[r²SCAN] Au (Fm-3m), +3% biaxial strain in the (111) plane: volume = 17.9 Å³/atom; vs expt.: unstrained Au (Fm-3m): volume 16.88 Å³/atom (293 K, diffraction)
[PBEsol] YScO₂ (R3̄m): volume = 16.3 Å³/atom
[vdW-DF2] Ga₂AlInAs₃Sb (Cm): volume = 28.9 Å³/atom
[HSE12s] GeSi7C2 (R3m), at 2 GPa: volume = 15.9 Å³/atom
[PBEsol] Ba2CrSbO6 (Fm-3m), +0.75% biaxial strain in the (111) plane: volume = 13.0 Å³/atom
[HSE06] CsRbO2Cl (Cm): volume = 30.0 Å³/atom
[r²SCAN+rVV10] SiP (R3m): volume = 20.5 Å³/atom; vs expt.: SiP (Cmc21): volume 20.64 Å³/atom (293 K, diffraction)
[HSEsol] Ba₂ScO₃F (P4/nmm), uniaxially strained by -1.6% along [001]: volume = 16.1 Å³/atom
[rigid-ion Morse (force field)] Mg5ZnO6 (P-6m2), +2% biaxial strain in the (11-20) plane: volume = 11.4 Å³/atom
[HSEsol] SrMgLa₂ (Pmm2): volume = 36.3 Å³/atom
[MS2] CaPtGa (P6₃/mmc): volume = 20.9 Å³/atom; vs expt.: CaPtGa (Pnma): volume 20.14 Å³/atom (diffraction)
[r²SCAN] LiSb₃O₄Cl₂ (Amm2), +1% equibiaxial strain in (100): volume = 16.8 Å³/atom
[PET-OMat-S (machine-learned potential)] Ti2AgZn (I4/mmm): volume = 16.5 Å³/atom
[HSE06] CaAg₄P₂ (R3̄m): volume = 19.0 Å³/atom
[r²SCAN] Ga₇NP₃As₃ (R3m): volume = 20.0 Å³/atom
[r²SCAN] YAgSe₂ (C2/m), +1% equibiaxial strain in (010): volume = 26.6 Å³/atom
[LDA] CaLaAuCu (P3m1): volume = 24.9 Å³/atom
[r²SCAN] Ba₂SbAs₃Bi₂ (P1): volume = 33.5 Å³/atom
[MACE-MPA-0 (machine-learned potential)] TaPd₅ (Cmmm), +1.6% equibiaxial strain in (010): volume = 15.8 Å³/atom
[PBEsol] Zr₃Nb₃SiAs₂ (P6̄2m): volume = 17.7 Å³/atom
[GFN1-xTB (tight binding)] In₃P₂As (P3̄m1): volume = 19.8 Å³/atom
[r²SCAN] CsYTe₂ (P3̄m1): volume = 40.2 Å³/atom
[LDA] Ge4I3Br5 (Cm): volume = 29.8 Å³/atom
[r²SCAN+D3(BJ)] Zr3PtSe8 (P-3m1), at 6 GPa: volume = 21.7 Å³/atom